Computed values

In experiments on ZnO (wurtzite, P63mc), the band gap is 3.37 eV. LDA (VWN) predicts that rock-salt ZnO [Fm-3m, #225] has a computed minimum direct energy gap of 2.283 eV.
SevenNet-0 (machine-learned potential) gives antiperovskite Ca3SnO [Pm-3m] a compression modulus of 53 GPa.
r²SCAN predicts that a Bi_Pb center in rhombohedral CdPbSTe [R3m, #160] (1/7 substitution) has a computed widest gap in the density of states around EF of 0.556 eV and a computed ε(lowest unoccupied) − ε(highest occupied) of 0.000 eV.
LDA gives the (110) surface of MgCuSn [F-43m] (8.7 Å film) (remark: doubtful: it includes the strain energy of another functional's geometry) an E_surf of 1.1 J m-2.
PBEsol gives the (110) surface of Mg4ZnO5 [I4/m] (18.9 Å film) an E_vac − E_VBM of 4.8 eV.
PBEsol predicts that a free-standing 2D crystal of Mg2Fe2Cl2I5Br has a net spin moment of 0.7 μ_B/atom.
r2SCAN+rVV10 gives the tetragonal TiNiCuZn(110) surface [P4mm, #99] (film thickness 8.6 Å) a work function Φ of 4.4 eV.
r²SCAN gives orthorhombic Hf3CoRu2B3 [Amm2, #38] a computed band gap of 0.0 eV.
r²SCAN gives a neutral Cu-on-Ru antisite in RuCuAl4 [R-3m] (24-atom cell) a DOS within ~0.4 eV of EF of 0.381 states/eV per atom.
PBE gives the tetragonal Tl2CdGeTe4(100) surface [I-42m, #121] (film thickness 12.5 Å) a computed band gap of 0.8 eV.
PBE+D3(BJ) gives monoclinic Mg3ZnSi4O12 [C2, #5] (remark: doubtful: it includes the strain energy of another functional's geometry) a formation energy referenced to the Ibam phases of ZnSiO3 and MgSiO3 of -3.341 meV/atom.
Experimentally, bulk SrS (Fm-3m) has a band gap of 4.1 eV. HSE06@PBE predicts that the rock-salt SrS(001) surface (film thickness 12.0 Å) has a computed band gap of 3.5 eV.